Simulation summary

1. InB (indium boride) (P-3m1): DFT (r2SCAN) average volume per atom 17.5 Å^3/atom
2. KCoO2 (potassium cobalt oxide) (P4/nmm): hybrid DFT (HSE06) average volume per atom 14.4 Å^3/atom [observed: volume 14.36 Å³/atom (diffraction)]